Formula  Symmetry  System  Functional  Remark  Result  experiment
ZnBa₂H₆  P-3m1, no. 164  +2.4% biaxial strain in the (0001) plane  PET-MAD-S 1.6+D3(BJ) (machine-learned potential)  -  E_strain 5.299 meV per atom; mean in-plane stress σ∥ (positive = tensile) 2.590 GPa  -
CuRhTi  C2/c, no. 15  -  SG4  -  E_f -0.46 eV/atom  -
Bi₄TeSO₁₂  C222, no. 21  -  r²SCAN+D3(BJ)-ATM  -  relative permittivity εr (electronic contribution, averaged over directions) 5.140; n∞ (orientational average) 2.267  -
GaLa₂Te  R-3m, no. 166  -  GGA-PBEsol  -  density of states within about 0.2 eV of the Fermi energy 0.679 states/eV per atom; average Fermi velocity 3.377 10⁵ m/s; G_Hill 21.67 GPa; VRH Young's modulus 57.47 GPa; c11 81.52 GPa; c12 30.83 GPa  -
Ga₃P₂Sb  Cm, no. 8  on the lattice of Ga3As2Sb  HSE12  -  theoretical band-gap energy 0.57 eV  Ga3P2Sb (alloy, F-43m): band gap = 1.65 eV (film)
RhPt2Sn  P4/mmm  -2.4% uniaxial strain along [110]  r²SCAN  -  cell volume per atom 15.7 Å³/atom  -
SnPd₅P  P4/mmm, no. 123  -  r²SCAN  -  cell volume per atom 15.6 Å³/atom  -
La3RuZn2  P4/mmm  -2.4% biaxial strain in the (001) plane  MACE-MPA-0 (machine-learned potential)  without LO-TO splitting  highest-frequency Γ mode without LO–TO splitting 113 1/cm  -